DFT results

Crystal  Space group  System  Theory  Bulk modulus [GPa]  lab value
Al2SbAs  P-4m2, tetragonal  -  PBE  57  -
PdPt3GeSi  Pmma, orthorhombic  -  MACE-MPA-0 (machine-learned potential)  182  -
SiGe  Imm2, orthorhombic  constrained to the SiSn lattice  PBE  16  -
beta-germanium monotelluride  -  -  PET-MAD-S 1.6 (machine-learned potential)  49  GeTe (R3m): bulk modulus = 36.7 GPa (resonant ultrasound spectroscopy at room temperature)
Hg5S3Se2  R3m, rhombohedral  -  PET-MAD-S 1.6 (machine-learned potential)  50  -
HfTiO4  P-3m1  -  PBE+D3(BJ)  68  HfTiO4 (columbite-type (alpha-PbO2), disordered cations, Pbcn): bulk modulus = 147 GPa (ceramic, 300 K, high-pressure x-ray diffraction)
Au3TaSe2Te2  Cmm2, orthorhombic  -  PET-OMat-S (machine-learned potential)  26  -
antifluorite magnesium germanide  Fm-3m, cubic  -  MACE-MPA-0 (machine-learned potential)  51  bulk modulus = 54.6 GPa (Voigt average from measured stiffnesses)
cubic BTO  -  relaxed at 4 GPa from Pm-3m  SevenNet-0 (machine-learned potential)  177  BaTiO3 (cubic perovskite, Pm-3m) at ambient pressure: bulk modulus = 200 GPa
Y2GeSiO7  Cm, monoclinic  constrained to the La2GeSiO7 lattice  PBE  71  -
cadmium mercury sulfide (Cd3HgS4)  P-43m, cubic  -  LDA  65  -
BiIn3SeTe5  Cm, monoclinic  -  MACE-MPA-0+D3(BJ) (machine-learned potential)  37  -
magnesium cadmium tin phosphide (MgCdSn2P4)  I-4, tetragonal  -  PET-OMat-S (machine-learned potential)  55  -
B2 ScCd  -  -  r²SCAN  74  -
ZrGeSi2O8  C2  -  MACE-MPA-0+D3(BJ) (machine-learned potential)  12  -
barium titanium tin oxide (Ba2TiSnO6)  P4/mmm, tetragonal  constrained to the Sr2TiSnO6 lattice  PBE  194  -